Computed values

Q: What does PBE give for TaInSe2 in R-3m, no. 166?
A: The volume is 24.9 Å³ per atom.

Task: estimate the PBEsol result for La2GeSiTe in R3m.
Answer: line resistivity at 8 nm linewidth and 300 K (square cross-section) 45.7 μΩ cm

Q: What does r2SCAN give for GeO2 in I41/amd?
A: The hole effective mass in the heaviest direction is 6.723 m₀ and the splitting between the top two valence bands at the VBM is 0.03 eV.

Task: estimate the r2SCAN+rVV10 result for half-Heusler SnIrTa.
Answer: hole effective mass in the heaviest direction 0.758 m₀, splitting between the top two valence bands at the VBM 0.00 eV and limited density-of-states mass m_de for electrons 0.70 m₀

Q: What does r2SCAN give for Ti2HoKO6 in Cmmm, no. 65?
A: The formation energy is -3.32 eV/atom.

Q: What does r2SCAN+rVV10 give for Cs4Ge2BrCl7 in Cm?
A: The pressure derivative of the average refractive index (dn/dP) is 111.12 10⁻³ per GPa, the maximum stress-optic coefficient is 140.81 per TPa, the largest longitudinal-mode acousto-optic figure of merit is 1074.1 10⁻¹⁵ s³/kg and the maximum Brillouin figure of merit n⁷p²/(ρv) is 8398.7 10⁻⁹ m² s/kg.

Task: estimate the optB86b-vdW result for YCuCl in P-3m1.
Answer: formation energy -1.24 eV/atom

Task: estimate the r2SCAN, for the best-conducting or the mean polarisation result for Zr3CTe in Cmcm, no. 63.
Answer: energy ħω_pl of the lowest plasma resonance (highest-conductivity or mean polarisation) 18.22 eV

Q: What does r2SCAN give for Sn2Al2Ra3 in Immm, no. 71?
A: The ħω_p (r²SCAN) is 1.96 eV, the r2SCAN square-wire resistivity ρ (w = 8 nm, T = 300 K) is 72.7 μΩ cm, the Ziman resistivity ρ_e-ph at T = 77 K (r²SCAN) is 17.90 μΩ cm, the phonon-limited (1/ρ)(dρ/dT) at T = 300 K from r2SCAN is 0.35 % per K, the Drude momentum relaxation time at T = 300 K calculated with r²SCAN is 14.1 fs and the electrical resistivity anisotropy ratio (max/min) is 13.25.

Task: estimate the phonons alone in r2SCAN, at 300 K result for Bi2OsSc6 in P-62m, no. 189.
Answer: r2SCAN electron mean free path at 300 K 1.4 nm

Q: What does a learned potential, harmonic, on a structure that the potential relaxed and DFT didn't give for SnLa2Se4 in I-42d, no. 122?
A: The wavenumber of the lowest-lying q = 0 optical phonon computed with an ML potential (negative for an unstable mode) is -25 cm⁻¹, the ω_max(Γ) (MLIP, no LO-TO splitting) is 178 cm⁻¹, the minimum phonon frequency over cell-doubling q-points with a machine-learned interatomic potential (negative values denote imaginary frequencies) is -21 cm⁻¹, the most negative phonon frequency (MLIP, 0 if no imaginary modes) is -25 cm⁻¹ and the MLIP maximum phonon frequency is 205 cm⁻¹.

Q: What does r2SCAN give for Cu2SrLi2As2 in R-3m, no. 166?
A: The magnetic moment per atom is 0.00 Bohr magnetons per atom.

Task: estimate the r2SCAN, of the electrons alone, at long wavelengths result for rhombohedral GaLaO3.
Answer: real part of the refractive index 2.156 and birefringence Δn 0.052

Task: estimate the r2SCAN result for ReSiN2 in R-3m, no. 166.
Answer: calculated energy gap 0.00 eV

Q: What does PBEsol give for Sr2PdSiC6 in R3m?
A: The calculated energy gap is 0.00 eV.

Task: estimate the r2SCAN+rVV10 result for Ga2Zn2Te3Cl4 in P1, no. 1.
Answer: calculated energy gap 2.82 eV

Task: estimate the r2SCAN result for TeO2 in P-421m, no. 113.
Answer: highest Γ-point phonon frequency without LO–TO splitting 790 cm⁻¹, frequency of the most intense Raman mode in the 120–400 cm⁻¹ range 385 cm⁻¹, absolute Raman efficiency of the dominant line in the 120–400 cm⁻¹ window 334.4 10⁻⁹ per cm and steradian, differential Raman cross-section per unit volume summed over all non-LO lines between 120 and 400 cm⁻¹ 431.3 10⁻⁹ per cm and steradian and integrated intensity of the strongest Raman peak between 120 and 400 cm⁻¹ relative to the whole spectrum 23 %
Experiment gives TeO2 (P43212) a highest zone-centre phonon of 786 cm⁻¹ (single crystal, 85 K, Raman scattering).

Q: What does r2SCAN+rVV10 give for Cu2KSe2 in I4/mmm, no. 139?
A: The magnetic moment per atom is 0.00 Bohr magnetons per atom.

Q: What does r2SCAN give for AuAgBr2 in C2, no. 5?
A: The formation energy is -0.28 eV/atom.

Q: What does phonons alone in PBEsol, at 300 K give for Zr3CdC in Pm-3m?
A: The electron mean free path λ (300 K) is 4.9 nm.

Q: What does r2SCAN give for HB4O5F3 in P21, no. 4?
A: The magnetic moment per atom is 0.00 Bohr magnetons per atom.

Task: estimate the r2SCAN+rVV10 result for KCuS in P4/nmm.
Answer: volume 19.8 Å³ per atom

Q: What does LDA give for CaK2SiO4 in I-4, no. 82?
A: The density is 2.81 g/cm3.

Q: What does r2SCAN give for In7Pd8Nb3 in P4/mmm, no. 123?
A: The volume is 17.4 Å³ per atom.